Computed values

[PBE] Y2MnTiO6 [P4/mmm]: formation energy = -2.7 eV/atom
[HSE06@PBE] PbSrCl4 [R-3m, #166], uniaxially strained by +3% along [11-20]: calculated band gap = 5.3 eV
[PBEsol] reidite (ZrSiO4) [I41/a]: density = 5.181 g/cm³, mean distance to the nearest neighbour = 1.740 Å, lattice constant a = 4.739 Å, lattice constant c = 10.46 Å, mean distance from the Si site to its 4 nearest neighbours = 1.660 Å [observed: density = 5.16 g/cm³ (reidite, scheelite type), a = 4.738, c = 10.506 Å]
[rVV10] GeSn2ZnO4 [P4/nmm, #129]: lowest optical phonon at the zone centre (negative if imaginary) = -110.2 cm⁻¹
[r²SCAN] HfZrH4 [Fd-3m]: formation energy = -0.6 eV/atom
[SevenNet-0 (machine-learned potential)] alpha-Zr [P63/mmc]: lowest optical phonon at the zone centre (negative if imaginary) = 57.42 cm⁻¹
[PBE] Si2GeO6 [C2], +1.5% uniaxial strain along [100]: electron effective mass = 0.54 m_e
[PBE] Ru2TaTi [P4/mmm, #123], uniaxially strained by -1% along [001]: volume = 15 Å³/atom
[PBEsol] ZrSnS4, sheet, on the lattice of ZrSnSe4: mean distance to the nearest neighbour = 2.563 Å, height between the outermost atoms = 2.807 Å, mean distance from the S site to its 3 nearest neighbours = 2.593 Å
[r²SCAN] Al3Te4 [Fd-3m, #227]: formation energy = -0.4 eV/atom
[PET-OMat-S (machine-learned potential)] V2Nb3N5 [I4/mmm, #139], (001) biaxial strain, ε = -1.5%: volume = 10 Å³/atom
[SevenNet-0 (machine-learned potential)] Zn2CuO3 [P3m1, #156]: volume = 12 Å³/atom
[SCAN] W2Mn3Si [P63/mmc], -3.6% uniaxial strain along [0001], other dimensions held: calculated band gap = 0.0 eV
[PBEsol] delta2-MoN, (0001) biaxial strain, ε = +1%: density of states within about 0.2 eV of the Fermi level = 0.459 states/eV per atom, mean Fermi velocity = 6.983 10⁵ m/s, energy relative to the unstrained cell = 3.974 meV/atom, mean in-plane stress, positive in tension = 6.667 GPa
[MACE-MPA-0 (machine-learned potential)] Sn3Ag [P-6m2, #187]: elastic constant C44 = 5.14 GPa, Poisson's ratio (Hill average) = 0.466, longitudinal speed of sound in a polycrystal = 2.683 km/s, transverse speed of sound in a polycrystal = 0.678 km/s, elastic Debye temperature = 78.58 K
[PET-MAD-S 1.6+D3(BJ) (machine-learned potential)] MoSTe [P-3m1, #164]: volume = 22 Å³/atom
[LDA] TaWS4 [P-3m1, #164] (remark: doubtful): density of states within about 0.4 eV of the Fermi level = 0.327 states/eV per atom
[PBE] Mo2WZrN4 [P-3m1, #164], (0001) biaxial strain, ε = -1.2%: volume = 10 Å³/atom
[r²SCAN] SbBP2 [P-4m2, #115] (remark: doubtful: it includes the strain energy of another functional's geometry): formation energy = 0.2 eV/atom
[PBE] Ti2PbCaO6 [Pmm2, #25]: lowest optical phonon at the zone centre (negative if imaginary) = 78.14 cm⁻¹, mean electronic relative permittivity = 5.302, long-wavelength refractive index (mean over directions) = 2.303
[r²SCAN] Nb2CSn MAX phase [P63/mmc]: lattice constant a = 3.263 Å, lattice constant c = 13.79 Å, density = 8.268 g/cm³, mean distance to the nearest neighbour = 2.396 Å [observed: a = 3.241, c = 13.802 Å (211 MAX phase), density = 8.4 g/cm³]
[PBE] In3FeY10 [P63/mmc, #194]: formation energy = -0.3 eV/atom
[SevenNet-l3i5 (machine-learned potential)] VCoNiSi6 [I4mm]: formation energy = -0.4 eV/atom
[PBEsol] spinel Ga2MnO4: electron effective mass = 0.27 m_e